Simulation summary

ilmenite-type sodium manganese trichloride, (10-11)-oriented surface, d_slab = 10.8 Å | r²SCAN | E_vac − E_CBM 2.7 eV
Cr4V5 (#139) | HSE06 (remark: doubtful: it includes the strain energy of another functional's geometry) | E_f 0.4 eV atom⁻¹
RhPd7Mo (#42) | HSE06 (remark: doubtful: it includes the strain energy of another functional's geometry) | ΔE_mix vs. I4/mmm MoPd8 and I4/mmm MoRh8 17.85 meV per atom
Li3TaO4 (P2/c), P substituting for O (5-fold site), 1 in 16 | OFR2 (remark: doubtful) | calculated largest Eg near the Fermi energy 1.601 eV [measured: undoped Li3TaO4 (alloy, Fm-3m): band gap 4.65 eV]
1T'-TaTe2 (C2/m), La substituting for Ta (site 2 of 2), 5.56% La | HSE06+D3(BJ) (remark: doubtful: the cells may differ in a second way, such as a distortion that only some of them made, so their differences needn't come from the stated change) | DOS near EF (about ±0.4 eV) 0.284 states/eV per atom
XA-type CoFe2Si, (1 1 0)-oriented surface, d_slab = 3.9 Å | PBEsol+SOC | DOS near EF (about ±0.2 eV) 0.992 states/eV per atom | largest on-site spin moment 2.625 μB | maximum absolute site-resolved orbital moment m_orb 0.070 μB
Mo2W5C7 (#187), substitutional Zr on the W site (Zr_W) (site 1 of 3), dopant: Zr, 6.67% | PBEsol | DOS near EF (about ±0.4 eV) 0.240 states/eV per atom
PbSnLa4O10 (#10) | MACE-MPA-0 (machine-learned potential) | mean atomic volume 14 Å³/atom
Pd4Pt2Cu2Fe (#44) | OFR2 | DOS near EF (about ±0.4 eV) 0.752 states/eV per atom | spin polarization near the Fermi level -18.01 % | largest on-site spin moment 3.300 μB
Ga2B2As3Sb (#1) | r2SCAN+D3(BJ) (remark: doubtful: the gap is so narrow that the bands may be crossed or inverted) | calculated band gap 0.1 eV
In2TlCsI4 (#10), neutral vacant Cs site (Va_Cs), 32 atoms per supercell | PBEsol | total magnetization of the cell 1 μB | largest on-site spin moment 0.325 μB
ordered HfS1.75Se0.25 (#8), 2D sheet, 1L | r2SCAN+rVV10 | E_vac − E_CBM 5.1 eV
Bi2TiZr6 (#189), substitutional Hf on the Zr site (Hf_Zr) (14-fold site), dopant: Hf, 5.56% | r2SCAN+SOC | DOS near EF (about ±0.4 eV) 0.746 states/eV per atom
MnTe2 (manganese ditelluride) (#164) | rVV10 | bulk modulus 36 GPa [measured: MnTe2 (pyrite, Pa-3): bulk modulus 32.4 GPa]
Ru5Nb2Ti3 (#10) | PBEsol | lowest zone-center optical phonon frequency (negative if imaginary) 105.1 cm⁻¹
TiHf4CN4 (#87), neutral interstitial C (C_i), 30 atoms per supercell | PBEsol | DOS near EF (about ±0.4 eV) 0.317 states/eV per atom